Simulation summary

With GGA-PBEsol, we obtain for the (010) surface plane of M'-type YTaO₄ (16.3 Å thick film) an ionization energy of 7.63 eV.
Calculations on the (001) surface plane of tetragonal Ru₂Al₃ in I4/mmm, tetragonal (7.1 Å thick film) with GGA-PBEsol yield a surface energy of 1.51 J/m2.
Calculations on tetragonal ordered Cd₀.₄Zn₀.₆Te in I4̄m2, tetragonal with LDA yield a formation energy of -0.25 eV/atom.
Experiment gives NiS (R3m) a volume of 13.96 Å³/atom (diffraction). With SevenNet-l3i5 (machine-learned potential), we obtain for rhombohedral NiS a volume of 13.8 Å³/atom.
With r²SCAN, we obtain for tetragonal ZrSnO₄ in I4₁/a, tetragonal a highest zone-centre vibration of the computed cell of 725.0 cm⁻¹.
With r²SCAN, we obtain for orthorhombic Si₄C₃Ge in Amm2, orthorhombic a lattice constant a of 3.206 Å, a lattice constant b of 6.659 Å and a lattice constant c of 9.447 Å.
Experiment gives Cs (bcc, Im-3m) a work function of 2.18 eV (single crystal, (110) face). Calculations on the (110) surface of Cs in Fm-3m (16.1 Å film) with GGA-PBEsol yield a work function of 2.00 eV.
With r²SCAN, we obtain for a neutral Cr-on-Ta antisite in CrTaS4 in P-6m2 (24-atom cell) a density of states within about 0.4 eV of the Fermi level of 0.389 states/eV per atom, a spin polarisation near the Fermi level of 28.72 %, a net spin moment of the cell of 9 μB and a largest spin moment on one atom of 2.379 μB.
With LDA, we obtain for a neutral cadmium antisite on the tellurium site in orthorhombic ordered CdTe₀.₅Se₀.₅ in C222, orthorhombic (-3.6% biaxial strain in the (110) plane (cubic {100}), 32-atom supercell) a computed widest gap near the Fermi level of 0.507 eV and a computed gap between filled and empty levels of 0.507 eV.
With PBE+D3, we obtain for monoclinic In₄Al₂P₅Sb in Pm, monoclinic a volume of 25.4 Å³/atom.
Calculations on a neutral Ag vacancy in AgTaO3 in R-3c (40-atom cell) with GGA-PBEsol yield a mean outward shift of the defect site's first shell of neighbours of 0.048 Å and a largest shift of a host atom of 0.048 Å.
With AM05, we obtain for a neutral nitrogen interstitial in C54 TiSi₂ (+2.4% biaxial (001) strain, 36-atom supercell, Si-rich conditions) (remark: doubtful: it includes the strain energy of another functional's geometry) a formation energy of 0.23 eV.